Simulation summary

tetragonal zirconium oxide (under uniaxial strain of +1% in the [110] direction) was studied in PET-MAD-S 1.6 (machine-learned potential), where its volume equals 11 Å³/atom. When unstrained ZrO2 (P42/nmc) is measured, the volume is 11.13 Å³/atom (diffraction).
Within DFT-PBEsol, wurtzite lithium bromide (under uniaxial strain of -4.5% in the [1-100] direction) is found to have an energy relative to the unstrained cell of 2.535 meV/atom and a uniaxial stress, positive in tension of -0.672 GPa.